DFT results

* cubic GeSe: HSE06 calculated minimum direct band gap 0.15 eV; vs experimental value: GeSe (orthorhombic layered, Pnma): smallest direct gap 1.21 eV (300 K, photoreflectance)
* BaNi2Sn2 in C2/m: r2SCAN+rVV10 mass density 7.17 g/cm^3, decomposition energy (negative if stable) 38 meV per atom, cohesive energy per atom 4.23 eV/atom, D(EF) 0.53 per eV per atom
* Cd4TeS3 (11-20) surface in R3m, No. 160: r2SCAN valence band maximum below the vacuum level 5.7 eV
* Sr8RhZr7O24 in P-1, (021) surface: r2SCAN surface energy per unit area 1.4 J m-2